First-principles data

DFT-PBEsol predicts that Mn2AgAl (P4/mmm, #123) (spins alternating (100) planes) has an atomic volume of 14.0 A^3/atom.

DFT-PBEsol gives YSb2 (P6/mmm, #191) an atomic volume of 26.1 A^3/atom.

GFN1-xTB (tight binding) predicts that ordered Ge0.75Si0.25 (P3m1, #156) (+2.4% biaxial strain in the (0001) plane) has an atomic volume of 24.6 A^3/atom.

PET-OMat-S (machine-learned potential) gives Si2CGe (P3m1) (-0.5% biaxial strain in the (0001) plane) an atomic volume of 15.3 A^3/atom.

DFT-r2SCAN predicts that Cd2TeSe (P-4m2) (-3.6% biaxial strain in the (110) plane) has an atomic volume of 31.1 A^3/atom.

SCAN gives B2 MgRh an atomic volume of 14.6 A^3/atom. As measured, it has a volume of 14.88 Å³/atom (diffraction).

PET-MAD-S 1.6 (machine-learned potential) predicts that Lu4Ag2LiCuS8 (Cm, #8) (-0.75% biaxial strain in the (001) plane) has an atomic volume of 21.0 A^3/atom.

DFT (LDA) predicts that CdCl2-type NiCl2 (-1% biaxial strain in the (0001) plane) has an atomic volume of 17.6 A^3/atom. As measured, unstrained NiCl2 (R-3m) has a volume of 20.31 Å³/atom (diffraction).

MEAM (force field) predicts that hcp Li (P63/mmc) has an atomic volume of 21.3 A^3/atom. Experiment gives Li (P63/mmc) a volume of 21.34 Å³/atom (78 K, diffraction).

rev-vdW-DF2 gives Ag3Zn (Pm-3m, #221) an atomic volume of 16.8 A^3/atom.

BLYP predicts that LiScSTe (Pmm2, #25) has an atomic volume of 24.1 A^3/atom.

DFT-r2SCAN predicts that Ba3ZrTi2O9 (Pmm2, #25) (+1% uniaxial strain along [001]) has an atomic volume of 13.8 A^3/atom.

PET-OMat-S (machine-learned potential) gives MnS (Cmc2_1, #36) an atomic volume of 22.6 A^3/atom. When MnS (F-43m) is measured, the volume is 21.95 Å³/atom (diffraction).

PBE+U predicts that Bi2V4O11 (C2/m, #12) has an atomic volume of 12.3 A^3/atom.

DFT-PBE gives Pb6SeS2Te3 (P31m, #157) an atomic volume of 39.8 A^3/atom.

PET-OMat-S (machine-learned potential) predicts that KCuZrS3 (Cmcm, #63) has an atomic volume of 22.0 A^3/atom.